First-principles data

According to LAK, rhombohedral HfTi3C3N [R3m, no. 160] ((0001)-plane biaxial strain: -1.5%, cell clamped out of plane) has an electronic density of states near the Fermi level (within about 0.2 eV) of 0.158 states/eV per atom.
According to PBE, cubic PtSe [Fm-3m, no. 225] (lattice parameters set to PdSe values) has an electronic density of states near the Fermi level (within about 0.2 eV) of 0.502 states/eV per atom, an average electron speed at the Fermi level of 11.21 10⁵ m/s, a Voigt–Reuss–Hill shear modulus of 32.85 GPa, an E_VRH of 90.76 GPa, an elastic stiffness c11 of 254.6 GPa and an elastic stiffness c12 of 64.09 GPa.
According to PBE, Ge3C [P-4m2] (+1.2% shear strain between [100] and [001]) has an electronic density of states near the Fermi level (within about 0.2 eV) of 0.111 states/eV per atom, a strain-induced change in total energy of 0.625 meV atom⁻¹ and a shearing stress (τ) of 0.944 GPa.
At the PBEsol level, WC-type NbN shows an electronic density of states near the Fermi level (within about 0.2 eV) of 0.119 states/eV per atom, an isotropically averaged Drude plasma energy of 1.639 eV, an in-plane Drude plasma frequency of 1.738 eV, an ωp ∥ c of 1.420 eV, a bulk resistivity × MFP, directional mean of 58.73 10⁻¹⁶ Ω m² and an in-plane ρλ product of 52.61 10⁻¹⁶ Ω m². Experiment gives NbN (Fm-3m) a plasma energy of 8.89 eV (film, Drude-Lorentz fit to a published dielectric function), a plasma energy of 7.17 eV (film, 295 K, Drude-Lorentz fit to published optical spectra) and a plasma energy of 10.6 eV (film, ellipsometry).
According to PBE, hexagonal Hf3Co3GeSi2 [P-62m, no. 189] has an electronic density of states near the Fermi level (within about 0.2 eV) of 0.632 states/eV per atom, a spin polarization ratio near the Fermi energy of 4.47 % and a highest spin moment of any atom of 0.254 μB.
According to rev-vdW-DF2, hexagonal Rb2CdHfSe4 [P-6m2, no. 187] (ε_biax = -0.75% in the (0001) plane) (remark: doubtful) has an electronic density of states near the Fermi level (within about 0.2 eV) of 0.541 states/eV per atom.
According to PBE, Heusler TmAg2In has an electronic density of states near the Fermi level (within about 0.2 eV) of 3.380 states/eV per atom, an average electron speed at the Fermi level of 1.020 10⁵ m/s, a spin polarization ratio near the Fermi energy of -86.10 % and a highest spin moment of any atom of 1.343 μB.
According to PBE, hexagonal Sc3NTe3 [P-62m, no. 189] has an electronic density of states near the Fermi level (within about 0.2 eV) of 0.076 states/eV per atom.
According to LDA, hcp Ir has an electronic density of states near the Fermi level (within about 0.2 eV) of 1.158 states/eV per atom and an average electron speed at the Fermi level of 5.499 10⁵ m/s.
According to PBEsol, rhombohedral LaMnO3 [R-3c, no. 167] (antiferromagnetic order between adjacent (0001) planes) has an electronic density of states near the Fermi level (within about 0.2 eV) of 0.316 states/eV per atom, a spin polarization ratio near the Fermi energy of 87.54 %, a highest spin moment of any atom of 3.931 μB and an energy relative to the FM-initialized state of 176.5 meV per Mn atom. In experiments on LaMnO3 (orthorhombic, Pnma), the ordered moment is 3.7 μB (for Mn, 4.2 K).
At the PBE level, monoclinic WMoN [P2/m, no. 10] shows an electronic density of states near the Fermi level (within about 0.2 eV) of 0.568 states/eV per atom.
At the PBEsol level, monoclinic NbWAs2P2 [Cm, no. 8] (ε_[001] = +1.5%, uniaxial) shows an electronic density of states near the Fermi level (within about 0.2 eV) of 0.425 states/eV per atom, a strain-induced change in total energy of 2.377 meV atom⁻¹ and a uniaxial stress (tension positive) of 3.273 GPa.
According to PBE, a two-dimensional structure of VSeTe has an electronic density of states near the Fermi level (within about 0.2 eV) of 0.301 states/eV per atom, a spin polarization ratio near the Fermi energy of -18.57 % and a highest spin moment of any atom of 0.866 μB.
According to PBE, rhombohedral PbCdTe2 [R-3m, no. 166] (ε_biax = +0.75% in the (0001) plane) (remark: doubtful) has an electronic density of states near the Fermi level (within about 0.2 eV) of 0.105 states/eV per atom.
According to PBE, CuInTe2 [C2/m] has an electronic density of states near the Fermi level (within about 0.2 eV) of 0.661 states/eV per atom and an average electron speed at the Fermi level of 5.751 10⁵ m/s.
According to PBEsol, hexagonal TiMoN2 [P-6m2, no. 187] (under 4 GPa pressure) (remark: doubtful: the average over energy may be far from the value at the Fermi level itself, and can even change the other way) has an electronic density of states near the Fermi level (within about 0.2 eV) of 0.566 states/eV per atom.
According to PBE, tetragonal Mg2CdPI2Cl [P4/mmm, no. 123] (uniaxially strained by +2% along [001], zero transverse strain) has an electronic density of states near the Fermi level (within about 0.2 eV) of 0.101 states/eV per atom, a strain-induced change in total energy of 2.047 meV atom⁻¹ and a uniaxial stress (tension positive) of 1.322 GPa.
According to PBE, hexagonal Ti6BSi2 [P-62m, no. 189] ((0001)-plane biaxial strain: +1.6%, cell clamped out of plane) has an electronic density of states near the Fermi level (within about 0.2 eV) of 0.657 states/eV per atom, a strain-induced change in total energy of 8.170 meV atom⁻¹ and a direction-averaged in-plane stress σip (positive for tension) of 5.493 GPa.
At the SCAN level, tetragonal Ta3TiVC5 [I4mm, no. 107] (ε_[001] = +2.25%, uniaxial) shows an electronic density of states near the Fermi level (within about 0.2 eV) of 0.407 states/eV per atom.
According to LDA, tetragonal CuO [P42/mmc, no. 131] (under 8 GPa pressure) has an electronic density of states near the Fermi level (within about 0.2 eV) of 0.555 states/eV per atom and an average electron speed at the Fermi level of 3.012 10⁵ m/s.
At the PBE level, tetragonal NbRu (under 5 GPa pressure) (remark: doubtful: the average over energy may be far from the value at the Fermi level itself, and can even change the other way) shows an electronic density of states near the Fermi level (within about 0.2 eV) of 1.137 states/eV per atom.
According to PBE, TaInS2 [P63/mmc] has an electronic density of states near the Fermi level (within about 0.2 eV) of 0.405 states/eV per atom.
At the LDA level, VSSe [P3m1] (+0.8% biaxial strain in the (0001) plane) (remark: doubtful) shows an electronic density of states near the Fermi level (within about 0.2 eV) of 0.808 states/eV per atom and a highest spin moment of any atom of 0.002 μB.
According to PBEsol, cubic CoPt [Pm-3m, no. 221] (lattice parameters set to CoFe values) has an electronic density of states near the Fermi level (within about 0.2 eV) of 1.771 states/eV per atom, a spin polarization ratio near the Fermi energy of -45.33 %, an elastic stiffness c11 of 306.1 GPa, an elastic stiffness c12 of 567.4 GPa, an elastic stiffness c44 of 263.6 GPa and a highest spin moment of any atom of 1.173 μB. Measurements on CoPt (P4/mmm) find an ordered moment of 1.7 μB (for Co, on a powder).